Mg3Zn2O5 (R-3m, No. 166), at a pressure of 8 GPa by GGA-PBE -> hole eff. mass (directional harmonic avg.) 1.183 m0
AlGa2SbAs2 (P3m1, No. 156) by GGA-PBEsol (remark: doubtful) -> elastic constant C44 32.59 GPa, VRH Poisson's ratio 0.288, theoretical Vickers hardness (Hv, empirical model) 4.694 GPa, polycrystalline longitudinal elastic wave velocity vl 4.611 km s⁻¹, isotropic aggregate VS 2.518 km s⁻¹, Debye temperature (elastic) 287.0 K
La3YFe4O12 (Im-3m, No. 229) by GGA-PBEsol -> density of electronic states g(E) within roughly 0.4 eV on either side of the Fermi level 0.485 states/eV per atom, spin polarisation near the Fermi level -65.57 %, maximum local spin moment 2.439 μB
GaP (gallium(III) phosphide) (P63/mmc, No. 194) by GFN1-xTB (tight binding) (remark: doubtful: it relaxed to a cell whose proportions differ from the given one's by over 8%; without LO-TO splitting) -> maximum zone-center phonon frequency (no LO-TO splitting) 390 cm-1 [observed: GaP (F-43m): highest zone-centre phonon 364.2 cm⁻¹ (far-infrared ellipsometry)]
TaNbAsP (Cm), -1.2% uniaxial strain along [010] by GGA-PBE -> strain energy Es 1.487 meV per atom, axial stress under uniaxial loading (tensile positive) -2.496 GPa
TiN (titanium mononitride) by GGA-PBE -> density of electronic states g(E) within roughly 0.2 eV on either side of the Fermi level 0.423 states/eV per atom, avg. Fermi velocity vF 7.045 10⁵ m/s
MoN (F-43m) by DFT-LDA -> density of electronic states g(E) within roughly 0.2 eV on either side of the Fermi level 1.007 states/eV per atom, avg. Fermi velocity vF 3.974 10⁵ m/s
GaTaO4 (gallium orthotantalate) (Cmc21, No. 36), +2% biaxial strain parallel to (010) by GGA-PBE (remark: doubtful) -> hole eff. mass (directional harmonic avg.) 1.534 m0